We ran GGA-PBEsol on MoB3 [R-3m] (+2.4% biaxial strain in the (0001) plane) and found that its cell volume per atom is 9.3 Å³/atom.
We ran r²SCAN on ScAg5 [P4/mmm] and found that its cell volume per atom is 18.1 Å³/atom.
When PrAgGa2Al [I-4m2] is calculated with PET-OMat-S (machine-learned potential), the cell volume per atom is 20.3 Å³/atom.
We ran PET-OMat-S (machine-learned potential) on Hf3ZrCN3 [I4mm] and found that its cell volume per atom is 12.0 Å³/atom.
We ran GGA-PBEsol on Li4ZnN2 [R-3m] and found that its cell volume per atom is 10.1 Å³/atom.
We ran GGA-PBEsol on In2AlBN4 [I-4] (-1% uniaxial strain along [110]) and found that its cell volume per atom is 11.0 Å³/atom.
We ran GGA-PBEsol on Y2Ga3Al3 [Pmmm] and found that its cell volume per atom is 18.6 Å³/atom.
When WVSiGe [Pmm2] is calculated with GGA-PBEsol, the cell volume per atom is 14.3 Å³/atom.
When Ta2N [P6_3/mmc] is calculated with HSE06, the cell volume per atom is 13.3 Å³/atom.
We ran HSE06 on Cs2KRbAu2P2 [Pm] and found that its cell volume per atom is 33.4 Å³/atom.
We ran r2SCAN+SOC on Ti4Si2CN [P-3m1] and found that its cell volume per atom is 12.6 Å³/atom.
We ran LDA on Sn3S2Se4 [P-3m1] (+4.5% biaxial strain in the (0001) plane) (remark: doubtful: it relaxed to a cell whose proportions differ from the given one's by over 8%) and found that its cell volume per atom is 23.8 Å³/atom.
We ran EAM (force field) on AgTaCu2 [P-6m2] and found that its cell volume per atom is 14.9 Å³/atom.
We ran GGA-PBEsol on WGe2 [I4/mmm] (+0.75% uniaxial strain along [100]) and found that its cell volume per atom is 15.0 Å³/atom.
We ran PET-OMat-S (machine-learned potential) on MgCd2Sc6In3 [C2/m] and found that its cell volume per atom is 22.5 Å³/atom.
When InAu2AsS4 [P1] (at 4 GPa) is calculated with PET-OMat-S (machine-learned potential), the cell volume per atom is 21.8 Å³/atom.
We ran GGA-PBEsol on Sn3Ge4C [P3m1] (at 1.5 GPa) and found that its cell volume per atom is 23.3 Å³/atom.
We ran vdW-DF-C09 on PdCu4 [I4/m] and found that its cell volume per atom is 12.0 Å³/atom. Measurements on PdCu4 (P42/m) find a volume of 12.44 Å³/atom (diffraction).
When RbKZn2Sb2 [P-3m1] is calculated with LDA, the cell volume per atom is 29.3 Å³/atom.
When CaMgBiI [R-3m] is calculated with r2SCAN+D3(BJ), the cell volume per atom is 34.1 Å³/atom.
We ran LDA on scheelite-type SrWO4 and found that its cell volume per atom is 13.7 Å³/atom.
When ScTi2B4 [Immm] is calculated with PET-OMAD-S (machine-learned potential), the cell volume per atom is 10.1 Å³/atom.
We ran PET-OMat-S (machine-learned potential) on KNa2P [Pmmn] and found that its cell volume per atom is 28.8 Å³/atom.
We ran r2SCAN+D4 on Cs2Ba2AsSb [P4mm] (at 0.5 GPa) and found that its cell volume per atom is 47.3 Å³/atom.
We ran HSE06 on BiCrO3 [R-3c] (remark: not the ground state) and found that its cell volume per atom is 11.5 Å³/atom. When BiCrO3 (C2/c) is measured, the volume is 11.79 Å³/atom (130 K, diffraction).
When As4Se3 [R-3m] (at 4.5 GPa) is calculated with LDA, the cell volume per atom is 19.9 Å³/atom.
We ran HSEsol on TaNbCu3Al3 [P4mm] and found that its cell volume per atom is 14.4 Å³/atom.
We ran GGA-PBEsol on BSiPN4 [R3] and found that its cell volume per atom is 11.8 Å³/atom.
When AuAgCl6 [R-3] is calculated with N12, the cell volume per atom is 25.1 Å³/atom.
When CdY3N [Pmmm] is calculated with optPBE-vdW, the cell volume per atom is 22.9 Å³/atom.
When Ba2CuZn [R3m] is calculated with rev-vdW-DF2, the cell volume per atom is 36.2 Å³/atom.
When MgTiCuZn [F-43m] (+3% biaxial strain in the (110) plane) is calculated with LDA, the cell volume per atom is 15.1 Å³/atom.